Computed values

crystal & symmetry & system & experimental value & method & remark & result \\
\hline
AgCoLa2 & R3m & - & - & PET-OMat-S (machine-learned potential) & without LO-TO splitting & highest zone-center phonon 138 cm-1 \\
InFeRuNb & F-43m & - & - & LAK & - & volume 16.0 Å³/atom \\
GaTlCl6 & C2 & - & - & GGA-PBEsol & - & electron effective mass 0.87 m_e \\
Mg6O5Se & C2/m & - & - & r²SCAN & - & elastic Debye temperature 649.8 K \\
NaAgBaMnV2O8 & P3m1 & - & - & r²SCAN & - & formation energy -2.43 eV/atom \\
SnAg4Pd2Mg8Si & C2/m & under 6 GPa pressure & - & GGA-PBEsol & - & density of states within about 0.4 eV of the Fermi level 0.276 states/eV per atom \\
Co2PtCuO4 & P2/c & under 2 GPa pressure & - & r²SCAN & doubtful: two programs disagree under PBEsol & density of states within about 0.4 eV of the Fermi level 0.256 states/eV per atom \\
Al3Ni2Co & P-3m1 & - & - & AM05 & - & formation energy -0.64 eV/atom \\
SnMo3Nb3Ge & R3 & - & - & r2SCAN+rVV10 & - & formation energy -0.25 eV/atom \\
rhombohedral BiFeO3 & R3c & +5.4% shear strain between [0001] and [11-20] & unstrained BiFeO3 (rhombohedrally distorted perovskite, R3c): ordered moment 4.11 μB (single crystal, for Fe) & LC-ωPBE & - & calculated smallest direct gap 8.606 eV; largest spin moment on one atom 4.066 μB \\
Na2BeGeP2 & P3m1 & - & - & SCAN & - & formation energy -0.46 eV/atom \\
AsO & C2/c & under 3 GPa pressure & - & rev-vdW-DF2 & - & volume 15.5 Å³/atom \\
Cu2SiS3 & Cm & - & Cu2SiS3 (Cc): band gap 2.56 eV (powder) & r2SCAN0 & - & calculated band gap 1.35 eV \\
Cu4Lu3YC4 & Amm2 & - & - & SevenNet-l3i5 (machine-learned potential) & - & volume 15.5 Å³/atom \\
ZnAg3Y4 & P4/mmm & -2% (001) biaxial strain & - & GGA-PBEsol & - & density of states within about 0.2 eV of the Fermi level 0.735 states/eV per atom; energy relative to the unstrained cell 4.587 meV/atom; mean in-plane stress, positive in tension -1.686 GPa \\
Ag4Cl2IBr & Fmm2 & - & - & r2SCAN0 & - & calculated band gap 3.44 eV \\
CuGdOSe & P4/nmm & - & - & SevenNet-0 (machine-learned potential) & - & volume 17.0 Å³/atom \\
Sn2Te3 & R-3m & - & - & GGA-PBEsol & - & density of states within about 0.2 eV of the Fermi level 0.442 states/eV per atom \\
W8Nb & I4/mmm & ε_biax = +3% in the (001) plane, all other strains zero & - & OFR2 & - & density of states within about 0.2 eV of the Fermi level 0.409 states/eV per atom \\
TeAsBr & P3m1 & - & - & vdW-DF-cx & - & shear modulus (Hill average) 21.10 GPa; Young's modulus (Hill average) 53.13 GPa; energy relative to the C2/m structure -38.72 meV/atom; Poisson's ratio (Hill average) 0.259 \\
YZn2Ga & Cmcm & - & - & mBEEF & doubtful: it includes the strain energy of another functional's geometry & formation energy -0.53 eV/atom \\
Ag6CdAl & P4/mmm & - & - & r²SCAN & - & volume 17.3 Å³/atom \\
SnRb2Br2I2 & I4/mmm & with the lattice vectors of Rb2GeBr2I2 & - & r²SCAN & - & electron effective mass 0.12 m_e \\
L12-ordered Pt3Cr & - & ε_biax = +3% in the (110) plane, all other strains zero & Pt3Cr (Pm-3m): net moment 0.63 μB/atom (from the magnetisation, on an annealed alloy) & BEEF-vdW & - & magnetic moment 0.71 μB/atom \\
AuIn2 & I4/mcm & - & AuIn2 (Fm-3m): formation enthalpy -18 kcal/mol (298.15 K) & HSE & - & formation energy -0.18 eV/atom \\
TiNb2Si2 & P4/mbm & -0.75% biaxial strain in the (001) plane & - & r²SCAN & - & volume 15.4 Å³/atom \\
Mn2Pd3Au3 & Pmmm & - & - & GGA-PBEsol & - & volume 15.3 Å³/atom \\
InPdMg5 & P4/mmm & - & - & GGA-PBEsol & without LO-TO splitting & highest zone-center phonon 269 cm-1 \\
InGa2 & I4/mmm & +2% uniaxial strain along [100] & - & DFT-LDA & doubtful: the k-mesh, or the interpolation on it, may be too coarse & density of states within about 0.2 eV of the Fermi level 0.387 states/eV per atom; mean Fermi velocity 11.64 10⁵ m/s \\
C7H6FN3O4S2 & P1 & +2.4% (001) biaxial strain & - & B1WC & - & calculated band gap 4.70 eV \\
Mg7S5Se2 & R-3m & -0.8% (0001) biaxial strain & - & MACE-MPA-0 (machine-learned potential) & - & volume 18.4 Å³/atom \\
NbSc2As3 & I4/mmm & - & - & PET-OMat-S (machine-learned potential) & - & elastic constant C44 29.44 GPa; Poisson's ratio (Hill average) 0.289; longitudinal speed of sound in a polycrystal 5.394 km/s; transverse speed of sound in a polycrystal 2.937 km/s; elastic Debye temperature 361.1 K \\